{"compound": "AgAuCuZn intermetallic", "space_group": "Pmmm, #47", "method": "LDA", "enthalpy of formation [eV/atom]": -0.1}
{"compound": "MgV2O6", "space_group": "C2/m", "system": "-2.4% biaxial strain in the (010) plane", "method": "PET-OMat-S (machine-learned potential)", "lowest ω_opt(Γ) (< 0 if imaginary) [cm⁻¹]": 106.7}
{"compound": "Co1 Ge4 Hf2 Ti1 V4", "space_group": "Amm2, #38", "system": "pressure: 15 GPa", "method": "SG4", "electronic density of states near the Fermi level (within about 0.4 eV) [states/eV per atom]": 0.708}
{"compound": "OsCu5 intermetallic", "space_group": "Cmmm, #65", "method": "LDA", "electronic density of states near the Fermi level (within about 0.2 eV) [states/eV per atom]": 0.708}
{"compound": "osmium boride Os2B3", "space_group": "P63/mmc, #194", "method": "PET-OMAD-S (machine-learned potential)", "volume [Å3/atom]": 9}
{"compound": "Y2Sc2GaN5", "space_group": "Immm", "system": "on the lattice of Y2Sc2InN5", "method": "SCAN", "calculated lowest direct bandgap [eV]": 1.194}
{"compound": "Ti3Sn", "space_group": "Pm-3m", "method": "PBEsol", "lowest ω_opt(Γ) (< 0 if imaginary) [cm⁻¹]": 165.1}
{"compound": "BaAu intermetallic", "space_group": "P63/mmc, #194", "method": "r2SCAN+SOC", "enthalpy of formation [eV/atom]": -0.7}
{"compound": "CdAu5Ag2 intermetallic", "space_group": "Immm, #71", "method": "r²SCAN", "electronic density of states near the Fermi level (within about 0.4 eV) [states/eV per atom]": 0.283, "maximum phonon frequency at Γ (simulation cell) [cm⁻¹]": 155.4, "ΔH_mix relative to Au3Ag (Cmmm) and Cd3Ag (Cmmm) [meV atom⁻¹]": -67.97}
{"compound": "LaCuPdAu intermetallic", "space_group": "Pmmm, #47", "method": "r²SCAN", "enthalpy of formation [eV/atom]": -0.3}
{"compound": "B1 F4 H3 O1", "space_group": "P-1, #2", "system": "pressure: 4.5 GPa", "measured": "B1 F4 H3 O1 (P-1) at ambient pressure: volume 9.84 Å³/atom (diffraction)", "method": "PET-OMAD-S+D3(BJ) (machine-learned potential)", "volume [Å3/atom]": 8}
{"compound": "Cu3AuInSn intermetallic", "space_group": "P3m1, #156", "method": "r2SCAN+SOC", "electronic density of states near the Fermi level (within about 0.2 eV) [states/eV per atom]": 0.318}
{"compound": "Al1 In2 N1 P2", "space_group": "I-4m2, #119", "method": "PET-OMAD-S (machine-learned potential)", "enthalpy of formation [eV/atom]": -0.2}
{"compound": "FePtNi10 intermetallic", "space_group": "C2/m, #12", "system": "uniaxial strain ε = -2.4% along [010]", "method": "PBEsol+SOC", "magnetic moment per atom [μ_B/atom]": 0.8}
{"compound": "CaCu2Al intermetallic", "space_group": "P63/mmc, #194", "method": "HSE06", "enthalpy of formation [eV/atom]": -0.3}
{"compound": "SrAlGa4", "space_group": "P6/mmm", "method": "PBEsol", "remark": "without LO-TO splitting", "ω_max(Γ) [cm⁻¹]": 202}
{"compound": "Zn4Te3Se", "space_group": "Amm2", "method": "RS-DDH", "calculated lowest direct bandgap [eV]": 1.862}
{"compound": "tungsten zinc sulfide W2ZnS4", "space_group": "Fd-3m, #227", "method": "PBEsol", "volume [Å3/atom]": 17}
{"compound": "CdYAuGa intermetallic", "space_group": "F-43m, #216", "method": "r²SCAN", "lowest ω_opt(Γ) (< 0 if imaginary) [cm⁻¹]": 87.18}
{"compound": "strontium tin phosphide SrSnP", "space_group": "P4/nmm, #129", "method": "MACE-MPA-0 (machine-learned potential)", "enthalpy of formation [eV/atom]": -0.8}
{"compound": "Hf4PtZn intermetallic", "space_group": "P4/mmm, #123", "method": "LAK", "electronic density of states near the Fermi level (within about 0.2 eV) [states/eV per atom]": 0.550}
{"compound": "calcium hafnium nitride CaHfN2", "space_group": "I41/amd, #141", "method": "r²SCAN", "volume [Å3/atom]": 13}
{"compound": "Ti2MoRu intermetallic", "space_group": "Fm-3m, #225", "method": "r²SCAN", "ρ [g cm⁻³]": 8.114, "mean nearest-neighbor separation [Å]": 2.690, "lattice parameter a [Å]": 6.211, "average Ru-site bond length (8 nearest neighbors) [Å]": 2.690}
{"compound": "Al1 As4 Ga4 P1", "space_group": "R3m, #160", "system": "(0001) in-plane biaxial strain of -1.5%", "method": "PBEsol", "volume [Å3/atom]": 22}